At the GFN1-xTB (tight binding) level, In$_{4}$SbAs$_{3}$ in P$\bar{4}$3m, No. 215 shows a V/N of 30 A^3/atom.
According to GGA-PBEsol, Al$_{2}$PBi in P3m1, No. 156 ((11$\bar{2}$0) plane strained biaxially by +2.4%) has a V/N of 27 A^3/atom.
According to DFT-LDA, CdGeO$_{2}$ in Pnma, No. 62 has a V/N of 14 A^3/atom.
At the GGA-PBE level, Sn$_{2}$CO$_{6}$ in C222, No. 21 (under 12 GPa) shows a V/N of 13 A^3/atom.
According to EAM (force field), B11 TiAg in P4/nmm, No. 129 ((001) plane strained biaxially by +0.75%) has a V/N of 18 A^3/atom. In experiments on unstrained TiAg (P4/mmm), the volume is 17.17 Å³/atom (diffraction).
According to GGA-PBE, Ta4NbC5 in R-3m (-2% uniaxial strain along [0001]) has a V/N of 11 A^3/atom.
At the GGA-PBEsol level, Pb3Si5 in Pmm2 (+1% biaxial strain in the (001) plane) shows a V/N of 27 A^3/atom.
According to SevenNet-0 (machine-learned potential), CuSbSe$_{2}$ (copper antimony diselenide) in R$\bar{3}$m, No. 166 has a V/N of 22 A^3/atom.
According to BLYP, PtPdNi$_{2}$ in C2/m, No. 12 has a V/N of 14 A^3/atom.
At the GGA-PBEsol level, AgCrO$_{2}$ (silver chromium dioxide) in P2/m, No. 10 shows a V/N of 12 A^3/atom. In the lab, AgCrO2 (R-3m) shows a volume of 11.90 Å³/atom (diffraction).
At the r2SCAN+rVV10 level, PtAu in P4/mmm, No. 123 ((110) plane strained biaxially by +1%) shows a V/N of 16 A^3/atom.
At the PET-OMat-S (machine-learned potential) level, Ti$_{2}$CoCu in P4/mmm, No. 123 (-2% axial strain in the [100] direction) shows a V/N of 14 A^3/atom.
According to GGA-PBEsol, CsKGe2Cl6 in P4/mmm (at 1.5 GPa) has a V/N of 26 A^3/atom.
At the GGA-PBEsol level, InPS$_{2}$ in P$\bar{6}$m2, No. 187 shows a V/N of 20 A^3/atom.
At the LDA+U level, cubic PbTiO3 in Pm-3m (started as Pmmm) shows a V/N of 12 A^3/atom. Measurements on PbTiO3 (P4mm) find a volume of 12.68 Å³/atom (298 K, diffraction).
According to RPBE+U, SnSiO$_{4}$ in Cmmm, No. 65 has a V/N of 10 A^3/atom.
According to GGA-PBEsol, Cr$_{2}$VAs$_{2}$I$_{2}$ in C2/m, No. 12 (+0.8% axial strain in the [001] direction) has a V/N of 22 A^3/atom.
At the GGA-PBE level, NaBiZr$_{2}$O$_{6}$ in P4/mmm, No. 123 shows a V/N of 14 A^3/atom.
According to GGA-PBE, TiTaSi4 in F222 (at 12 GPa) has a V/N of 14 A^3/atom.
At the GGA-PBEsol level, Be$_{2}$Cd$_{4}$SeTe$_{5}$ in Pmm2, No. 25 shows a V/N of 29 A^3/atom.
According to GFN1-xTB (tight binding), Ga$_{7}$AlAs$_{8}$ in Cm, No. 8 ((100) plane strained biaxially by -2%) has a V/N of 23 A^3/atom.
According to r2SCAN meta-GGA, TaW$_{7}$ in Cmmm, No. 65 has a V/N of 16 A^3/atom.
At the GGA-PBE level, Hf$_{2}$ZrTiO$_{8}$ in P$\bar{4}$2m, No. 111 (+1.6% axial strain in the [100] direction) shows a V/N of 11 A^3/atom.
According to RPBE, RbCdF$_{3}$ (rubidium trifluorocadmate) in Pm$\bar{3}$m, No. 221 ((110) plane strained biaxially by -1.5%) has a V/N of 19 A^3/atom.
At the GGA-PBEsol level, Mn2GaAlGe2 in P4mm (-2.4% biaxial strain in the (110) plane) shows a V/N of 14 A^3/atom.
At the GGA-PBE level, K$_{2}$TaNbO$_{6}$ in P4mm, No. 99 (+1.5% axial strain in the [100] direction) shows a V/N of 13 A^3/atom.
At the PET-OMat-S (machine-learned potential) level, W$_{7}$Nb in P$\bar{4}$m2, No. 115 (+0.8% axial strain in the [100] direction) shows a V/N of 17 A^3/atom.
At the optB88-vdW level, zinc-blende SiGe in F$\bar{4}$3m, No. 216 shows a V/N of 22 A^3/atom.
At the PBE+D3(BJ) level, Ga4Se3S in P3m1 shows a V/N of 24 A^3/atom.
According to PET-OMat-S (machine-learned potential), Ti$_{3}$PtSi$_{4}$ in Pm, No. 6 (+0.5% axial strain in the [010] direction) has a V/N of 15 A^3/atom.
At the SevenNet-l3i5+D3(BJ) (machine-learned potential) level, KYF$_{2}$I$_{2}$ in R3m, No. 160 shows a V/N of 27 A^3/atom.
At the PET-OMAD-S+D3(BJ) (machine-learned potential) level, Ag3AuI4 in P3m1 (-0.5% biaxial strain in the (0001) plane) shows a V/N of 28 A^3/atom.